## WLi4O4 in I4/m, #87
GGA-PBE results
enthalpy of formation: -1.98 eV/atom

## Ti2Hf2S4TeSe3, 2D sheet, +1.5% uniaxial strain along the shortest lattice vector
GGA-PBEsol results
computed energy gap: 0.00 eV

## Zn2Cd3MgO6 in Cm, #8
SevenNet-l3i5 (machine-learned potential) results
remark: without LO-TO splitting
highest phonon wavenumber at q = 0 (without LO–TO splitting): 518 cm⁻¹

## VZrN2 in P-6m2, #187
revPBE results
remark: doubtful: it includes the strain energy of another functional's geometry
enthalpy of formation: -1.28 eV/atom

## TiLa2SrO6 in R32, #155
GGA-PBE results
computed energy gap: 2.27 eV

## Co3IrRu3 in P3m1, #156
GGA-PBE results
a: 2.672 Å
c lattice constant: 29.02 Å
ρ: 12.45 g cm⁻³
nearest-neighbor distance averaged over all atoms: 2.553 Å
shortest Ru nearest-neighbour distance: 2.541 Å
longest Ru–neighbour distance in the first coordination sphere: 2.672 Å

## cesium chloride in P6_3/mmc, #194
r²SCAN results
remark: doubtful: it includes the strain energy of another functional's geometry
energy relative to the rock-salt phase: 58.55 meV/atom

## FeLiP in P4/nmm, #129, uniaxially strained by +1.5% along [001]
r²SCAN results
minimum optical phonon frequency ω_min at the Γ point (imaginary modes negative): 244.4 cm⁻¹

## Pb2SnLa in P4/mmm, #123
PET-MAD-S 1.6 (machine-learned potential) results
enthalpy of formation: -0.58 eV/atom

## Ni3Co in R-3m, #166
GGA-PBEsol results
net magnetic moment μ: 0.87 μB/atom
measured: Ni3Co (alloy, Fm-3m): saturation moment per atom = 0.9625 μB (magnetic induction)

## hexagonal lanthana
HSE results
computed energy gap: 5.29 eV
measured: band gap = 5.7 eV

## CuGaW2O8 in C2/c, +2% biaxial strain in the (100) plane
r²SCAN results
electron effective mass m*: 1.89 m0

## titanium dioxide in P6_422, #181, biaxially strained by -1% in the (0001) plane
SevenNet-0 (machine-learned potential) results
strain energy: 0.612 meV/atom
average in-plane normal stress (+ tensile, − compressive): -0.502 GPa

## Ti5Hf3N8 in P2/m, #10, biaxially strained by +3% in the (001) plane
r²SCAN results
mean atomic volume: 10.7 Å³ per atom

## SnSi4C5 in R3m, #160, biaxially strained by +3% in the (0001) plane
GFN1-xTB (tight binding) results
strain energy: 30.21 meV/atom
average in-plane normal stress (+ tensile, − compressive): 13.10 GPa

## MnNiS2 in Fd-3m
MACE-MPA-0 (machine-learned potential) results
mean atomic volume: 14.8 Å³ per atom

## Ni2Ru2GeSi in P-6m2, #187
GGA-PBE results
N(E) within ~0.2 eV of EF: 0.788 states/eV per atom

## potassium fluoride in Fm-3m, #225
GGA-PBEsol results
mean atomic volume: 18.7 Å³ per atom
measured: volume = 19.11 Å³/atom (diffraction)

## aluminium chloride in C2/m, #12, +1.5% biaxial (001) strain at constant perpendicular cell length
HSE results
computed minimum direct energy gap: 6.682 eV

## HfTaVN3 in P3m1
PET-OMat-S (machine-learned potential) results
remark: without LO-TO splitting
highest phonon wavenumber at q = 0 (without LO–TO splitting): 529 cm⁻¹

## MoSSe in P-6m2, #187
r²SCAN results
remark: doubtful: it includes the strain energy of another functional's geometry
enthalpy of formation: -0.84 eV/atom

## germanium disulfide in P6_222, #180
r²SCAN results
ρ: 2.594 g cm⁻³
nearest-neighbor distance averaged over all atoms: 2.236 Å
a: 6.521 Å
c lattice constant: 7.131 Å
mean S-site bond distance (CN = 2): 2.236 Å
measured: GeS2 (phase not stated): density = 2.94 g/cm³ (287 K)

## Si4Ge3Sn in Pm, #6, biaxially strained by +1% in the (001) plane
GGA-PBEsol results
longest Sn–neighbour distance in the first coordination sphere: 2.637 Å
out-of-plane strain ε⊥ for the (001) orientation: -0.488 %

## InScY2N4 in P2/m, #10, biaxially strained by -1.5% in the (010) plane
r²SCAN results
computed energy gap: 1.12 eV